Computed values

Compound & Symmetry & Case & Method & Remark & Result & measured \\
\hline
SrSi2 & R-3m & - & PET-OMAD-S (machine-learned potential) & - & ΔH$_{f}$ -0.37 eV/atom & SrSi2 (I41/amd): formation enthalpy = -120.9 kJ/mol (298 K, Knudsen effusion mass spectrometry and weight loss) \\
Mg$_{3}$PbSe$_{4}$ & Pm-3m & - & PBE & doubtful: it includes the strain energy of another functional's geometry & ΔH$_{f}$ -1.02 eV/atom & - \\
osarsite (OsAsS) & P21/c & - & PBEsol & - & G$_{VRH}$ 123.6 GPa; modulus of elasticity (Hill average) 305.0 GPa; isotropic Poisson ratio (VRH) 0.234; polycrystalline longitudinal sound velocity 5.923 km/s; transverse wave speed c$_{T}$ in a polycrystalline solid 3.490 km/s & - \\
NiAl5 & P4/mmm & - & PBEsol & - & V/N 14.7 Å³ per atom & - \\
TiNbC$_{2}$ & P-3m1 & - & MACE-MPA-0 (machine-learned potential) & without LO-TO splitting & highest phonon wavenumber at q = 0 (without LO–TO splitting) 576 cm-1 & - \\
Zn$_{3}$CdSe$_{4}$ & P-43m & - & PBEsol & - & bulk modulus B 62 GPa & - \\
Li$_{2}$RhGa & F-43m & - & PBEsol & - & bulk modulus B 92 GPa & - \\
BeCdSSe & P3m1 & -3.6% (0001) biaxial strain & PET-OMat-S (machine-learned potential) & - & total energy per atom referenced to zero strain 17.60 meV per atom; average in-plane stress (tensile positive) -3.800 GPa & - \\
HfPdPb & F-43m & - & PET-OMAD-S (machine-learned potential) & without LO-TO splitting & highest phonon wavenumber at q = 0 (without LO–TO splitting) 176 cm-1 & - \\
GaAl3N4 & P3m1 & - & GW (G0W0@PBEsol) & - & calculated minimum direct energy gap 4.838 eV & Al0.75Ga0.25N (alloy, wurtzite, P63mc): band gap = 5.25 eV (film, 300 K, deep-UV photoluminescence) \\
NbCu$_{2}$Ir & P4/mmm & - & PBEsol & - & bulk resistivity at room temperature 32.3 uOhm cm & - \\
CaCuN & P6$_{3}$/mmc & - & PBEsol & without LO-TO splitting & highest phonon wavenumber at q = 0 (without LO–TO splitting) 284 cm-1 & - \\